{"formula": "rubidium potassium zinc selenide RbKZnSe", "sg": "F4̄3m", "xc": "AM05+U", "volume [Å³ per atom]": 32.6}
{"formula": "barium copper titanium sulfide BaCu₂TiS₄", "sg": "I222", "case": "pressurized to 4.5 GPa", "xc": "MACE-MPA-0 (machine-learned potential)", "volume [Å³ per atom]": 21.0}
{"formula": "InBiO4", "sg": "Cmcm", "xc": "PBEsol", "volume [Å³ per atom]": 15.3}
{"formula": "Fe3CoPt2", "sg": "P2/m", "xc": "PBEsol", "volume [Å³ per atom]": 12.6}
{"formula": "Ba-Pd compound BaPd₅", "sg": "P6/mmm", "xc": "PBEsol", "volume [Å³ per atom]": 18.7}
{"formula": "TiGe", "sg": "P213", "xc": "MACE-MPA-0 (machine-learned potential)", "volume [Å³ per atom]": 16.0}
{"formula": "Rb2MnH4", "sg": "I4/mmm", "xc": "BEEF-vdW", "remark": "not the ground state; doubtful: it relaxed to a cell whose proportions differ from the given one's by over 8%", "volume [Å³ per atom]": 18.2}
{"formula": "Ag4In4Se5S3", "sg": "P1", "case": "-1% biaxial strain in the (001) plane", "xc": "r²SCAN", "volume [Å³ per atom]": 26.5}
{"formula": "Ga2IBr", "sg": "C2/m", "xc": "PET-OMAD-S+D3(BJ) (machine-learned potential)", "volume [Å³ per atom]": 31.7}
{"formula": "Pb4 S1 Te3", "sg": "R3̄m", "case": "(0001) in-plane biaxial strain of +1.5%", "xc": "GFN1-xTB (tight binding)", "volume [Å³ per atom]": 28.4}
{"formula": "magnesium gallium oxide MgGa₂O₄", "sg": "Cmce", "xc": "vdW-DF2", "volume [Å³ per atom]": 12.0}
{"formula": "AgCu2Sb4", "sg": "R-3m", "xc": "HISS", "volume [Å³ per atom]": 22.3}
{"formula": "barium uranium copper oxide Ba₂UCuO₆", "sg": "I4/m", "xc": "PBEsol", "volume [Å³ per atom]": 14.5}
{"formula": "Hf-Ru-Zn compound Hf₄Ru₅Zn", "sg": "P4/mmm", "xc": "r²SCAN", "volume [Å³ per atom]": 16.2}
{"formula": "calcium bismuth niobium oxide Ca₂BiNbO₆", "sg": "C2/m", "case": "-2% uniaxial strain parallel to [010]", "xc": "PBEsol", "volume [Å³ per atom]": 13.6}
{"formula": "RbCl2", "sg": "I4/mmm", "case": "+3% biaxial strain in the (110) plane", "xc": "PET-MAD-S 1.6 (machine-learned potential)", "volume [Å³ per atom]": 37.5}
{"formula": "CsRbBrI", "sg": "P4/mmm", "case": "-2% uniaxial strain along [100]", "xc": "PBEsol", "volume [Å³ per atom]": 48.3}
{"formula": "zirconium sulfide ZrS₃", "sg": "Cmcm", "case": "+0.5% uniaxial strain parallel to [001]", "xc": "r²SCAN+D3(BJ)", "volume [Å³ per atom]": 21.2}
{"formula": "V10MnCuSi4", "sg": "I-42m", "xc": "r²SCAN", "volume [Å³ per atom]": 12.5}
{"formula": "magnesium zinc selenide MgZnSe₂", "sg": "R3m", "xc": "LDA", "volume [Å³ per atom]": 23.5}
{"formula": "strontium magnesium oxide Sr₃MgO₄", "sg": "Pm3̄m", "xc": "optB88-vdW", "volume [Å³ per atom]": 15.9}
{"formula": "γ''-NbNi₃", "sg": "I4/mmm", "observed": "volume = 12.14 Å³/atom (diffraction)", "xc": "PBEsol", "volume [Å³ per atom]": 11.9}
{"formula": "Bi4 S1 Se1 Te4", "sg": "P2/m", "xc": "GFN1-xTB (tight binding)", "remark": "doubtful: it relaxed to a cell whose proportions differ from the given one's by over 8%", "volume [Å³ per atom]": 27.8}
{"formula": "Al1 Ga7 Se5 Te3", "sg": "P3m1", "xc": "r²SCAN+D3(BJ)", "volume [Å³ per atom]": 26.7}